## VCu3Se2Te2 (No. 35), atomic ordering with P1 symmetry
PBEsol0 results
theoretical band gap Eg: 2.0 eV

## Rb2VBr5 (I4mm)
mBEEF results
DOS spin polarization near EF: 100 %
max. atomic spin moment ms: 2.063 Bohr magnetons

## Li5HCl4 (I4/mmm), +2% uniaxial strain along [110], other dimensions held
HSE06+BSE results
electron–hole binding energy of the lowest direct excitonic state: 1.150 eV
excitation energy of the lowest-lying bright excitonic state: 4.677 eV
refractive index at 589 nm including excitonic effects: 1.904

## CaSrBa2Se3S (No. 12), ordering with C2/m symmetry, 50% of pairs unlike
SevenNet-l3i5 (machine-learned potential) results
polycrystalline transverse sound velocity: 2.155 km/s
Debye temperature ΘD from the average sound velocity: 224.9 K

## VGaPb4O8 (No. 65), under 2 GPa pressure
DFT-PBEsol results
mean atomic volume: 13 Å^3/atom

## Mo3CAs (No. 63)
DFT-r2SCAN results
B0: 221 GPa

## Ti2SiCrC4 (No. 156), cell parameters taken from Ti2SiMoC4
DFT-r2SCAN results
mean NN distance: 1.975 Å
avg. NN distance at the Cr site (4 neighbors): 1.980 Å

## C11b MoGe2
DFT-r2SCAN results
B0: 176 GPa

## Zn5CdSSe5 (No. 156), -1.6% strain applied along the [11-20] axis
r2SCAN0 results
theoretical Eg (direct): 3.250 eV

## MnCrVGe (No. 216)
DFT-r2SCAN results
remark: doubtful
formation enthalpy: -0.2 eV atom⁻¹

## EuAg2Si2 (I4/mmm), +1.6% biaxial strain in the (110) plane
PET-OMat-S (machine-learned potential) results
mean atomic volume: 20 Å^3/atom
measured: unstrained EuAg2Si2 (I4/mmm): volume 19.37 Å³/atom (diffraction)

## SiO2 (No. 182), -2.4% [11-20] uniaxial strain, lateral dimensions fixed
HSE06+BSE results
median optical transition energy: 11.32 eV

## Mg5S3Se2 (Cm)
PBE0 results
theoretical Eg (direct): 4.640 eV

## Pd3Ni7 (C2/m)
DFT-PBEsol results
density of states within about 0.2 eV of the Fermi energy: 1.628 states/eV per atom
DOS spin polarization near EF: -78.43 %
max. atomic spin moment ms: 0.751 Bohr magnetons

## Ni2Ir4W5Mo (No. 8), +2.4% equibiaxial strain in (001)
DFT-PBEsol results
remark: doubtful
strain-induced change in total energy: 21.16 meV/atom

## C6H2Br2N2O (No. 19), under 3 GPa pressure
r2SCAN+D3(BJ)-ATM results
mean atomic volume: 12 Å^3/atom
measured: C6H2Br2N2O (P212121) at ambient pressure: volume 13.87 Å³/atom (200 K, diffraction)

## Cs4PtO4 (C2/m), -3% biaxial strain in the (001) plane
DFT-r2SCAN results
largest O–ligand distance in the first coordination shell: 1.943 Å
(001) out-of-plane strain: 2.023 %

## PdCo3 (No. 194), (0001)-layered antiferromagnetic order
DFT-r2SCAN results
remark: doubtful
density of states within about 0.2 eV of the Fermi energy: 1.784 states/eV per atom
relative energy (reference: run with ferromagnetic initial moments): 420.7 meV per Co atom

## ScIn2AlGaN5 (Cm)
DFT-HSE06 results
mean atomic volume: 13 Å^3/atom

## TiMn2NiO6 (No. 146)
DFT-r2SCAN results
formation enthalpy: -2.3 eV atom⁻¹

## CuBa2O3 (No. 71), -2.4% strain applied along the [010] axis
PET-OMAD-S (machine-learned potential) results
mean atomic volume: 17 Å^3/atom

## Hf4C2TeSe (P-6m2)
DFT-HSE06 results
theoretical band gap Eg: 0.0 eV

## Ga2InSe4 (No. 111), -1.2% equibiaxial strain in (100)
DFT-PBEsol results
density of states within about 0.2 eV of the Fermi energy: 0.358 states/eV per atom
strain-induced change in total energy: 0.499 meV/atom
mean in-plane stress σ∥ (positive = tensile): -0.206 GPa

## IrCo3 (Pm-3m)
SevenNet-l3i5 (machine-learned potential) results
mean atomic volume: 11 Å^3/atom